First-principles data

HfSe6SnW (P3m1, #156)
functional: rev-vdW-DF2
crystallographic density D_x: 7.408 g/cm^3
average nearest-neighbor distance: 2.652 angstrom
a-axis lattice constant: 3.665 angstrom
cell parameter along the c axis: 18.40 angstrom
W-site bond length averaged over the 6 nearest neighbours: 2.605 angstrom

BeSeTeZn (Pmm2, #25), biaxially strained by +1.2% in the (100) plane
functional: PET-MAD-S 1.6+D3(BJ) (machine-learned potential)
average volume per atom: 23 Å3/atom

LaNbSe4 (I41/a), -3% biaxial strain in the (001) plane, other dimensions held
functional: HSE06@PBE
computed min. direct gap: 1.729 eV

O3PbZr (Amm2, #38)
functional: PBE
a-axis lattice constant: 4.163 angstrom
lattice parameter b: 5.925 angstrom
cell parameter along the c axis: 6.081 angstrom
crystallographic density D_x: 7.670 g/cm^3
average nearest-neighbor distance: 2.110 angstrom
distance from zirconium to the closest atom in its first coordination shell: 2.025 angstrom
experimental value: a = 4.134, b = 5.89, c = 5.897 Å (diffraction, on the paper's own axes); O3PbZr (Pbam): density = 8.3 g/cm³

GaP (R-3m, #166)
functional: PBE
computed min. direct gap: 1.135 eV
experimental value: GaP (zincblende, F-43m): smallest direct gap = 2.78 eV (300 K, at zone centre)

NiCu (C2/m)
functional: PBEsol
magnetization M: 0.1 μB per atom

Ge3Si (P-4m2)
functional: PBE
a-axis lattice constant: 4.022 angstrom
cell parameter along the c axis: 5.683 angstrom
crystallographic density D_x: 4.443 g/cm^3
average nearest-neighbor distance: 2.452 angstrom
distance from germanium to the closest atom in its first coordination shell: 2.442 angstrom
maximum distance from Ge to its first-shell neighbors: 2.483 angstrom

Ag2Li2NbO12Ta3 (R3, #146), (0001) biaxial strain, ε_∥ = +1.6%, ε_⊥ = 0
functional: PET-OMat-S (machine-learned potential)
E(ε) − E(0): 4.356 meV per atom
average in-plane stress (tensile positive): 3.471 GPa

B2NP (P-6m2)
functional: TASK
computed energy gap: 0.2 eV

Al6CoCu3 (P3m1, #156)
functional: PBE
highest spin moment of any atom: 0.000 μ_B

6H-SiC (P63mc), +2.4% biaxial strain in the (11-20) plane
functional: PBEsol
average volume per atom: 11 Å3/atom
experimental value: unstrained SiC (6-layer polytype, P63mc): volume = 10.36 Å³/atom (diffraction)

N2PbZr (P3m1, #156)
functional: PBE
remark: doubtful: it includes the strain energy of another functional's geometry
formation enthalpy: -0.6 eV per atom